Computed values

Within LDA, Pb3Sn3Se2Te4 (C2/m) (+3% biaxial strain in the (010) plane, other dimensions held) is found to have a theoretical band gap E_g of 0.30 eV. Within HSE06+D3(BJ), TiSe2 (P63mc) (+0.8% biaxial strain in the (0001) plane) is found to have a theoretical band gap E_g of 0.00 eV. Experimentally, unstrained TiSe2 (P-3m1) has a band gap of 0.07 eV. intermetallic TiTaCu₂ (#225) was studied in PET-OMAD-S (machine-learned potential), where its C11 equals 142.6 GPa, its C12 equals 165.3 GPa and its C44 equals 61.48 GPa. Within r²SCAN, CsRbInGaO4 (I-4) (at 3 GPa) is found to have a relative volume change of -4.952 %. Within r²SCAN, GeCu₂O₄ (#15) (+1.2% uniaxial strain along [100]) is found to have a theoretical E_g^dir of 1.520 eV. ordered TiSi₀.₅Ge₀.₅ (#65) was studied in OFR2 (remark: doubtful), where its mean Fermi velocity ⟨v_F⟩ equals 3.147 10⁵ m/s. intermetallic AgCuAl₂ (#160) was studied in PBEsol (remark: doubtful), where its mean Fermi velocity ⟨v_F⟩ equals 7.665 10⁵ m/s. YLuF2Cl4 (C2) was studied in rev-vdW-DF2, where its enthalpy of formation equals -3.05 eV atom⁻¹. Within MACE-MPA-0 (machine-learned potential), intermetallic LaYCu₂Ga₆ (#38) is found to have an enthalpy of formation of -0.53 eV atom⁻¹. Gd₂Si₂O₇ (#12) was studied in rigid-ion Morse (force field), where its mean atomic volume equals 13.6 Å³/atom. When Gd2Si2O7 (P-1) is measured, the volume is 12.29 Å³/atom (diffraction). Within PBEsol, the lanthanum yttrium aluminum carbide La₃Y₃Al₂C₂ (#69) is found to have a mean atomic volume of 24.9 Å³/atom. Within HSE06, L21 Co₂MnGa (+2% biaxial strain in the (111) plane, other dimensions held) (remark: doubtful) is found to have a lowest zone-centre optic mode frequency (negative when imaginary) of 160.2 cm^-1. Within r²SCAN, ordered Mg₀.₄Cd₀.₆Te (#166) is found to have a density ρ of 6.189 g/cm^3, an average distance from each atom to its closest neighbor of 3.011 Å, a length of lattice vector a of 4.261 Å, a lattice parameter c of 52.40 Å and an average of the 6 shortest interatomic distances from the Te site of 3.017 Å. BaSrZn2O2S2 (P3m1) was studied in r²SCAN, where its mean atomic volume equals 20.3 Å³/atom. Within SevenNet-0 (machine-learned potential), ZnGeP2 (P-4m2) is found to have a mean atomic volume of 20.5 Å³/atom. Measurements on ZnGeP2 (I-42d) find a volume of 20.05 Å³/atom (diffraction). Within PBEsol, Li₂Ba₂ZrSeS₄ (#12) is found to have a v_L (polycrystal) of 4.311 km s⁻¹, a speed of sound (shear waves, polycrystal) of 2.464 km s⁻¹ and an elastic Debye temperature θ_D of 284.6 K. Pb₂SnS₂Te (#164) (at 6 GPa) was studied in LDA (remark: doubtful: the k-points may have missed a band edge, or a crossing of bands), where its theoretical E_g^dir equals 0.460 eV. Zn2SnTe2Se2 (P2) was studied in OFR2, where its mean atomic volume equals 28.0 Å³/atom. Within PBEsol+DMFT, orthorhombic B19 TiNi is found to have a largest persistent d-electron local moment in the paramagnet of 0.170 μB, a largest instantaneous d-electron local moment of 1.645 μB and an effective mass enhancement of 1.281. the silver indium selenide AgInSe₂ (#166) (-1.5% uniaxial strain along [1-100]) was studied in LDA, where its DOS within ~0.2 eV of E_F equals 0.362 states/eV per atom, its mean Fermi velocity ⟨v_F⟩ equals 4.230 10⁵ m/s, its E(ε) − E(0) equals 1.164 meV/atom and its axial stress under uniaxial loading (tensile positive) equals -1.180 GPa. the potassium sodium phosphide KNa₂P (#225) was studied in SCAN, where its mean atomic volume equals 22.9 Å³/atom. intermetallic Ti₄Mo (#12) was studied in EAM (force field), where its B_0 equals 124 GPa. In3AuSb4 (I-42m) was studied in r²SCAN, where its enthalpy of formation equals -0.09 eV atom⁻¹. the potassium aluminum hydride K₂AlH₅ (#123) was studied in HISS, where its theoretical band gap E_g equals 3.79 eV.